Computed values

crystal & symmetry & system & functional & result & measured \\
\hline
(111)-oriented L12 Pd$_{3}$Sn surface & - & 9.2 Å thick film & PBEsol & electron work function 4.8 eV & - \\
(10$\bar{1}$0)-oriented CsNiCl3-type cesium cadmium bromide surface & - & 13.2 Å thick film & PBE0@PBE & calculated energy gap 4.9 eV & bulk CsCdBr3 (P63/mmc): optical gap = 4.1 eV (experimental value quoted from earlier work) \\
NiAs-type NiBi & P63/mmc & (11-20) surface, 4.1 Å film & PBE & electron work function 3.7 eV & - \\
ordered Ge$_{0.5}$Si$_{2.5}$N$_{4}$ & I$\bar{4}$, #82 & Al$_{\mathrm{Si}}$ center (site 1 of 2), site fraction 1/10 & GFN1-xTB (tight binding) & calculated largest energy gap near the Fermi level 3.245 eV; calculated energy gap between occupied and unoccupied states 0.000 eV & - \\
Ti$_{2}$Nb$_{2}$CN$_{3}$ & I4/mmm, #139 & - & LDA & density of states within about 0.4 eV of the Fermi energy 0.411 states/eV per atom; formation energy referenced to the P4/mmm phases of TiNbN$_{2}$ and TiNbC$_{2}$ -26.15 meV atom⁻¹ & - \\
SnSiGe2 & P-4m2 & neutral Sn interstitial, 32-atom cell & LDA & max. displacement of host atoms 1.692 Å & - \\
(010)-oriented SnPbSi$_{3}$CGe$_{4}$ surface & Cm, #8 & 7.8 Å thick film & PET-OMat-S (machine-learned potential) & surface formation energy 0.5 J/m2 & - \\
Ba$_{3}$Sn$_{2}$RuO$_{9}$ & P$\bar{3}$m1, #164 & - & PBEsol & average volume per atom 14 Å³/atom & - \\
PdNiSi & P31m, #157 & Sn$_{\mathrm{Si}}$ center (next to 3 Ni and 6 Pd), site fraction 1/9 & LDA & ΔE$_{sub}$ 1.2 eV & - \\
TaSbO$_{5}$ & Pm, #6 & N$_{\mathrm{O}}$ center (next to 2 Sb), site fraction 1/20 & PBEsol & lattice parameter a 3.867 Å; cell length b 3.827 Å; lattice parameter c 6.884 Å; average bond length at the dopant site (2 nearest neighbors) 2.033 Å; atomic volume change ΔΩ/Ω$_{0}$ 0.313 % & - \\
NaLiBa$_{2}$Pd$_{2}$H$_{6}$ & P$\bar{3}$m1, #164 & - & PBE & formation energy per atom -0.4 eV atom⁻¹ & - \\
In$_{3}$PAs$_{2}$ & P3m1, #156 & - & HSE06 & calculated energy gap 0.7 eV & In3PAs2 (alloy, F-43m): band gap = 0.7 eV (0 K, transmission edge and photoluminescence) \\